1. La₂CuO₄ (Cmce, no. 64): r2SCAN meta-GGA average volume per atom 13.6 Å³ per atom; vs experiment: volume 13.63 Å³/atom (diffraction)
2. C₆Cl₂N₄S₂ (P2₁/c, no. 14): rVV10 average volume per atom 15.1 Å³ per atom; vs experiment: volume 15.53 Å³/atom (293 K, diffraction)
3. HgZn2Te3 (Cc): HSE06 hybrid DFT average volume per atom 30.9 Å³ per atom
4. CuSnSb₂ (I-42d, no. 122): DFT (PBEsol) average volume per atom 29.0 Å³ per atom
5. Mn₂FeGe₃ (Cmmm, no. 65): DFT (PBEsol) average volume per atom 14.3 Å³ per atom
6. C₆H₅NO₃ (P2₁/m, no. 11), at 2 GPa: r²SCAN+D3(BJ) average volume per atom 8.7 Å³ per atom; vs experiment: C6H5NO3 (P21/m) at ambient pressure: volume 9.91 Å³/atom (125 K, diffraction)
7. LaY₃Ag₂ (P4/mmm, no. 123), +3.6% uniaxial strain along [110]: r²SCAN+SOC average volume per atom 28.2 Å³ per atom
8. AgPd3Au2Sn8 (Pm): DFT (PBEsol) average volume per atom 22.0 Å³ per atom
9. Ta4CoNi3Si4 (Pmm2): DFT (PBEsol) average volume per atom 14.8 Å³ per atom
10. MnGa₂Al₆ (P-6, no. 174): r2SCAN meta-GGA average volume per atom 15.6 Å³ per atom
11. Sc₂Al₃SiGe (P-1, no. 2), +4.5% biaxial strain in the (001) plane: DFT (PBEsol) average volume per atom 18.2 Å³ per atom
12. zinc-blende HgTe, -1% biaxial strain in the (110) plane: Stillinger-Weber (force field) average volume per atom 33.4 Å³ per atom; vs experiment: unstrained HgTe (F-43m): volume 33.85 Å³/atom (diffraction)
13. D022 VPt3 (I4/mmm), -1% uniaxial strain along [001]: MEAM (force field) average volume per atom 14.4 Å³ per atom; vs experiment: unstrained VPt3 (I4/mmm): volume 14.58 Å³/atom (diffraction)
14. NiPd4In (Cmmm), at 3 GPa: HSE06 hybrid DFT average volume per atom 15.0 Å³ per atom
15. Ta₂B (I4/mcm, no. 140), +4.5% biaxial strain in the (001) plane: r2SCAN meta-GGA average volume per atom 14.5 Å³ per atom; vs experiment: unstrained Ta2B (I4/mcm): volume 13.56 Å³/atom (diffraction)
16. Pt2Si (I4/mmm): r2SCAN meta-GGA average volume per atom 15.4 Å³ per atom; vs experiment: volume 15.49 Å³/atom (diffraction)